Simulation summary

## Ba2V2Se5 [P-1]
r²SCAN results
average volume per atom: 29.6 Å³/atom

## Ni$_{3}$ZrO$_{5}$ (nickel zirconium oxide) [P2$_{1}$/c, monoclinic]
r2SCAN+U results
average volume per atom: 10.5 Å³/atom

## Sr16V8O31 [P1]
r2SCAN+U results
average volume per atom: 13.6 Å³/atom

## Ca$_{5}$(BO$_{3}$)$_{3}$F [Cm, monoclinic]
r²SCAN results
average volume per atom: 12.6 Å³/atom
expt.: volume = 12.59 Å³/atom (diffraction)

## MoO(OH) [Pmn21]
r2SCAN+U results
average volume per atom: 9.5 Å³/atom

## PbOs$_{2}$O$_{6}$ (lead osmium oxide) [P-31m, trigonal]
r²SCAN results
average volume per atom: 14.0 Å³/atom

## Mg2VO3 [C2/m]
r2SCAN+U results
average volume per atom: 9.6 Å³/atom

## SrNi4Si [Pmma]
r²SCAN results
average volume per atom: 14.2 Å³/atom

## LiPaUO$_{6}$ (lithium protactinium uranium oxide) [C2/c, monoclinic]
r²SCAN results
average volume per atom: 12.3 Å³/atom

## CdSn2As2 [F222]
r2SCAN+rVV10 results
average volume per atom: 29.3 Å³/atom

## NaNiPO4 [Cc]
r2SCAN+U results
average volume per atom: 10.9 Å³/atom

## Au2UTe6 [P4/nmm]
r2SCAN+rVV10 results
average volume per atom: 28.1 Å³/atom

## Cr$_{2}$Sn$_{2}$S$_{5}$ (chromium tin sulfide) [Pc, monoclinic]
r2SCAN+rVV10 results
average volume per atom: 20.7 Å³/atom

## Sr$_{8}$Ni$_{4}$O$_{15}$ (strontium nickel oxide) [C2/m, monoclinic]
r²SCAN results
average volume per atom: 13.1 Å³/atom

## Ca$_{4}$SnO$_{5}$ (calcium tin oxide) [P4/n, tetragonal]
r²SCAN results
average volume per atom: 14.3 Å³/atom

## Ba$_{2}$NiRuTe$_{6}$ (barium nickel ruthenium telluride) [P-1, triclinic]
r²SCAN results
average volume per atom: 32.1 Å³/atom

## chalcopyrite BeCN$_{2}$
r²SCAN results
average volume per atom: 6.1 Å³/atom

## PrZn$_{3}$MnN$_{4}$ (praseodymium zinc manganese nitride) [P-42m, tetragonal]
r²SCAN results
average volume per atom: 14.1 Å³/atom

## Nb$_{5}$Ru$_{4}$B (niobium ruthenium boride) [P2/m, monoclinic]
r²SCAN results
average volume per atom: 14.9 Å³/atom

## SrP2O6 [P21]
r2SCAN+rVV10 results
average volume per atom: 13.9 Å³/atom
expt.: SrP2O6 (P21/c): volume = 13.76 Å³/atom (diffraction)

## Cu12Fe17RuO40 [C2/m]
r²SCAN results
average volume per atom: 10.5 Å³/atom

## CoCr$_{3}$Te$_{6}$ (cobalt chromium telluride) [P-31m, trigonal]
r²SCAN results
average volume per atom: 24.6 Å³/atom

## Y$_{2}$FeS$_{5}$ (yttrium iron sulfide) [P2$_{1}$, monoclinic]
r2SCAN+rVV10 results
average volume per atom: 19.0 Å³/atom

## Cu$_{4}$Hf$_{3}$O$_{8}$ (copper hafnium oxide) [R-3m, rhombohedral], spin polarisation off
r²SCAN results
average volume per atom: 13.9 Å³/atom